First-principles data

Within SevenNet-l3i5 (machine-learned potential), ordered LiTa0.5Nb0.5S3 (R-3) is found to have a shear modulus (Hill average) of 30.70 GPa, a Young's modulus (Hill average) of 77.84 GPa, an elastic constant C11 of 87.59 GPa, an elastic constant C12 of 26.90 GPa, an elastic constant C13 of 44.23 GPa and an elastic constant C33 of 105.5 GPa.
Within PBE+D3(BJ), HfS3 (P21/m) is found to have a shear modulus (Hill average) of 28.14 GPa, a Young's modulus (Hill average) of 69.90 GPa and a Poisson's ratio (Hill average) of 0.242.
MgZnHf2O6 (R3) was studied in DFT (PBEsol), where its shear modulus (Hill average) equals 61.54 GPa, its Young's modulus (Hill average) equals 163.8 GPa, its elastic constant C11 equals 296.0 GPa, its elastic constant C12 equals 150.8 GPa and its elastic constant C13 equals 90.82 GPa.
ordered Ge0.2Si0.8C (I-4) was studied in PET-MAD-S 1.6 (machine-learned potential), where its shear modulus (Hill average) equals 170.8 GPa, its Young's modulus (Hill average) equals 398.9 GPa, its elastic constant C11 equals 391.7 GPa, its elastic constant C12 equals 84.54 GPa, its elastic constant C13 equals 123.5 GPa and its elastic constant C33 equals 352.5 GPa.
Mg2HgSeTe2 (I-4m2) (at the lattice parameters of Cd2HgSeTe2) was studied in DFT (PBEsol), where its shear modulus (Hill average) equals 13.97 GPa, its Young's modulus (Hill average) equals 37.04 GPa, its elastic constant C11 equals 59.87 GPa, its elastic constant C12 equals 20.03 GPa and its elastic constant C13 equals 29.43 GPa.
Within vdW-DF, diamond-cubic Ge (Fd-3m) is found to have a shear modulus (Hill average) of 38.29 GPa, a Young's modulus (Hill average) of 89.49 GPa, an elastic constant C11 of 84.18 GPa and an elastic constant C44 of 45.72 GPa. Measurements on it find a shear modulus of 56.6 GPa (diamond, isotropic polycrystal average), a Young's modulus of 128 GPa, a C11 of 128.9 GPa (single crystal, 300 K) and a C44 of 67.1 GPa (at room temperature, by ultrasonic waves, on a single crystal).
Within MACE-MPA-0 (machine-learned potential), CdZn6O7 (Imm2) is found to have a shear modulus (Hill average) of 36.56 GPa and a Young's modulus (Hill average) of 99.58 GPa.
fcc Ir (Fm-3m) was studied in PET-MAD-S 1.6 (machine-learned potential), where its shear modulus (Hill average) equals 181.9 GPa, its Young's modulus (Hill average) equals 446.6 GPa, its elastic constant C11 equals 474.1 GPa, its elastic constant C12 equals 173.1 GPa, its elastic constant C44 equals 206.3 GPa and its Poisson's ratio (Hill average) equals 0.228. In experiments on it, the shear modulus is 209 GPa (fcc), the Young's modulus is 538 GPa (293 K), the C11 is 580 GPa (fcc, 298 K), the C12 is 242 GPa (single crystal, 300 K), the C44 is 268.82 GPa (single crystal, 298 K) and the Poisson's ratio is 0.26 (fcc, 298 K, annealed).
ordered In0.5Ga0.5Se (P63mc) was studied in rVV10, where its shear modulus (Hill average) equals 14.62 GPa, its Young's modulus (Hill average) equals 37.56 GPa, its elastic constant C11 equals 67.84 GPa, its elastic constant C12 equals 20.67 GPa, its elastic constant C13 equals 13.40 GPa and its elastic constant C33 equals 40.79 GPa.
Within PBE+U, cubic CsMnF3 (at the lattice parameters of CsCdF3) is found to have a shear modulus (Hill average) of 20.31 GPa, a Young's modulus (Hill average) of 50.74 GPa, an elastic constant C11 of 51.95 GPa, an elastic constant C12 of 24.55 GPa, an elastic constant C44 of 26.45 GPa and a largest spin moment on one atom of 4.702 μB. As measured, unstrained CsMnF3 (Pm-3m) has an ordered moment of 4.77 μB (for Mn, 10 K, neutron powder diffraction).
FePt2Ni (P4/mmm) was studied in EAM (force field) (remark: not the ground state), where its shear modulus (Hill average) equals 54.78 GPa, its Young's modulus (Hill average) equals 151.3 GPa, its elastic constant C11 equals 272.7 GPa, its elastic constant C12 equals 185.1 GPa, its elastic constant C13 equals 195.2 GPa and its elastic constant C33 equals 222.4 GPa.
In2Cu3Sn2 (C2/m) was studied in PET-OMat-S (machine-learned potential) (remark: doubtful), where its shear modulus (Hill average) equals 18.85 GPa, its Young's modulus (Hill average) equals 51.52 GPa, its Poisson's ratio (Hill average) equals 0.367, its longitudinal speed of sound in a polycrystal equals 3.390 km/s, its transverse speed of sound in a polycrystal equals 1.556 km/s and its elastic Debye temperature equals 192.2 K.